| Crystal | Symmetry | System | Method | Remark | Volume [Å3/atom] | experiment |
|---|---|---|---|---|---|---|
| SnZnS2 | P-6m2 | - | rev-vdW-DF2 | - | 27.9 | - |
| rock salt SrS | - | +3.6% isotropic strain within the (110) plane | PBE | - | 29.3 | unstrained SrS (Fm-3m): volume 27.26 Å³/atom (diffraction) |
| ZnPbO₂ | P4mm, #99 | - | rev-vdW-DF2 | - | 17.0 | - |
| MgZnSc4O8 | F-43m | +1.2% uniaxial strain along [001] | rigid-ion Morse (force field) | - | 12.0 | - |
| NbSi₄C₃Ge₂ | P3m1, #156 | - | PBEsol | - | 13.7 | - |
| SnHfSi₂O₈ | Imm2, #44 | +1.6% isotropic strain within the (001) plane | r2SCAN | - | 10.3 | - |
| RbKNiF₅ | Cmcm, #63 | - | PBE+U | - | 17.5 | - |
| ordered Zr₀.₅Ti₄.₅Ge₃ | Amm2, #38 | - | MACE-MPA-0 (machine-learned potential) | - | 16.6 | - |
| Ga7AlAs8 | Cm | +2% biaxial strain in the (100) plane | GFN1-xTB (tight binding) | - | 24.4 | - |
| CuFeRh2F12 | P-1 | - | PET-OMat-S (machine-learned potential) | - | 12.6 | - |
| η-Cu₂In | P6₃/mmc, #194 | - | PET-OMat-S (machine-learned potential) | - | 15.4 | - |
| ScGaO₃ | R3c, #161 | -2% uniaxial deformation along [0001] | PBEsol | - | 10.5 | - |
| eskolaite (Cr₂O₃) | - | at a pressure of 2.5 GPa | PBE | - | 9.6 | Cr2O3 (R-3c) at ambient pressure: volume 9.64 Å³/atom (diffraction) |
| CuSn₄ | Ccce, #68 | - | PBEsol | doubtful: the k-mesh, or the interpolation on it, may be too coarse | 23.3 | - |
| cubic CaZrO₃ | - | at a pressure of 4.5 GPa | LDA | - | 13.0 | CaZrO3 (Pm-3m) at ambient pressure: volume 12.99 Å³/atom (diffraction) |
| Ba2PrSbO6 | Fm-3m | +1.6% biaxial strain in the (110) plane | PBEsol | - | 15.9 | - |
| ordered PbGe₀.₅Sn₀.₅ | P4̄m2, #115 | - | SCAN | - | 34.9 | - |
| RuNiSi₂ | P2₁, #4 | - | PBE | - | 12.4 | - |
| SiO₂ | C222₁, #20 | -1% isotropic strain within the (001) plane | non-SCC DFTB (tight binding) | - | 13.6 | unstrained SiO2 (C2221): volume 15.08 Å³/atom (diffraction) |
| CuI | P3m1, #156 | -1% isotropic strain within the (0001) plane | MACE-MPA-0+D3(BJ) (machine-learned potential) | - | 24.9 | unstrained CuI (F-43m): volume 29.08 Å³/atom (diffraction) |
| InGa4As5 | I-4 | - | PET-OMat-S+D3(BJ) (machine-learned potential) | - | 24.0 | - |
| ZrPbS | P4/nmm, #129 | - | PBEsol | - | 21.4 | - |
| TiWO5 | Pm | - | MACE-MPA-0 (machine-learned potential) | - | 12.5 | - |
| PdNi₃Si₄ | Pm, #6 | +2.4% uniaxial deformation along [001] | PBEsol | - | 12.6 | - |
| NbWGe₂ | Pmmm, #47 | at a pressure of 3 GPa | LDA | - | 15.4 | - |
| Na₂IrO₃ | C2/m, #12 | - | CHGNet 0.3.0 (machine-learned potential) | - | 11.6 | - |
| BaSrTa2O6 | P4/mmm | -1.6% uniaxial strain along [100] | PBE | - | 13.5 | - |
| HfZrCN | P2₁/m, #11 | - | PBEsol | - | 12.1 | - |
| ZrSi₂O₆ | C2, #5 | - | PBE | - | 16.3 | - |
| GaP | P6₃/mmc, #194 | - | MACE-MPA-0 (machine-learned potential) | - | 17.1 | GaP (F-43m): volume 20.24 Å³/atom (diffraction) |
| 19H-SiC | P3m1 | +0.75% biaxial strain in the (11-20) plane | CHGNet 0.3.0+D3(BJ) (machine-learned potential) | - | 10.3 | unstrained SiC (P3m1): volume 10.34 Å³/atom (diffraction) |
| CoFe | Pm3̄m, #221 | - | PBEsol | - | 10.9 | volume 11.66 Å³/atom (diffraction) |